tetragonal Ti2Pb3O7 (I4/mmm), atoms: as cut, against: Si / G0W0@r2SCAN / calculated G₀W₀ gap 2.83 eV
Sc6O5 (C2/m), (10-1) surface / r²SCAN / electron work function 2.46 eV
orthorhombic Ga2Mo (Fddd) / r²SCAN / atomic volume 15.1 Å^3/atom
monoclinic Ni2Zr6N (C2/m), (203)-oriented surface, nonmagnetic calculation / GGA-PBEsol / surface energy σ 1.96 J m⁻²
LiMg26Se27 (Fm-3m) / B3LYP / formation energy -1.43 eV per atom
orthorhombic AgNa2Sb (Cmcm) / r²SCAN / total magnetic moment per atom 0.00 μ_B/atom
La3YO6 (R-3), (21-31) surface / r²SCAN / surface energy σ 1.04 J m⁻²
LuSnO (P4/nmm), (102) surface / r²SCAN / surface energy σ 0.91 J m⁻²
tetragonal ZnMgSe2 (P-4m2), point defect Sn(Se) / r2SCAN+rVV10, against HSE06's band edges / EC − ED 1.63 eV / acceptor energy level EA measured from the top of the valence band 2.02 eV / deepest defect level measured from the nearest band edge 1.31 eV
hexagonal CuHf5Sb3 (P6_3/mcm) / r2SCAN+rVV10 / elongation of the equilibrium crystal habit 1.14 / flatness of the Wulff polyhedron 1 / Wulff area fraction of the main facet family 52 % / mean specific surface energy of the Wulff polyhedron 1.599 J m⁻² / formation energy of a 5 nm nanoparticle -0.324 eV per atom / degree of sphericity of the equilibrium crystal habit 0.94
WC-type NbN, point defect Si(i) / r²SCAN / E_bind (single Si interstitial) -8.57 eV / partial atomic volume of a single added Si atom 14.8 Å^3 / difference in total cell magnetic moment (with minus without one interstitial Si atom) 0.00 Bohr magnetons
triclinic Zr7Al4Fe4Ca12GeSi4O48 (P1) / r2SCAN+U / calculated Eg^dir 3.27 eV / calculated band gap with SOC 3.19 eV
orthorhombic Tc4YP2 (Cmmm) / r²SCAN / calculated density 8.30 g cm⁻³ / energy relative to competing phases -40 meV per atom / crystal binding energy relative to isolated atoms 5.92 eV per atom / density of states at the Fermi level 0.37 per eV per atom
Ti2RhAl (I4/mmm), (101) surface / r²SCAN / electron work function 4.02 eV
Ruddlesden-Popper Ba2ZrO4 (I4/mmm) / derived from r2SCAN, and from the RPA on the lowest face (on RPBE's orbitals, with r2SCAN's relaxation) / Griffith fracture toughness KIc from the RPA surface energy 0.453 MPa √m
trigonal Ta16RhBa7O48 (P-31m) / r2SCANh (remark: the magnetic order is undecided) / total magnetic moment per atom 0.04 μ_B/atom
y-Y2Si2O7, point defect C(i) / the study of a defect (r2SCAN, against HSE06's band edges) / defect formation enthalpy at mid-gap EF under the growth conditions most favourable to the defect 5.60 eV / interstitial E_f at EF = Eg/2 (elemental chemical potential) 5.60 eV
PrGaO3 (Pnma) / r²SCAN / shear modulus of elasticity 90 GPa / Young's modulus 231 GPa
cubic PbCl2 (Fm-3m) / HSE06 / calculated Eg^dir 5.14 eV; vs experiment: PbCl2 (Pnma): band gap 4.86 eV (probably a direct gap, at an unstated temperature, from optical spectra, on microcrystals embedded in NaCl)
cubic Mo2ZnO4 (Fd-3m) / r2SCAN+U / calculated density 6.34 g cm⁻³ / energy relative to competing phases -16 meV per atom
rhombohedral BaCN2 / HSE06 / formation energy -0.77 eV per atom; vs experiment: BaCN2 (phase not stated): formation enthalpy -63.6 kcal/mol (298 K)
Zr3AsTe3 (P21/m), (001) surface / r²SCAN / H2 adsorption energy ΔE_ads in the molecular state from r2SCAN -0.29 eV
pyrite-type CdS2 (Pa-3) / r²SCAN / total magnetic moment per atom 0.00 μ_B/atom
cubic Zn3MgS4 (P-43m), point defect Na(Zn) / the study of a defect (r2SCAN, against HSE06's band edges, with one trapped carrier's self-interaction removed) / defect formation enthalpy at mid-gap EF under the growth conditions most favourable to the defect 0.43 eV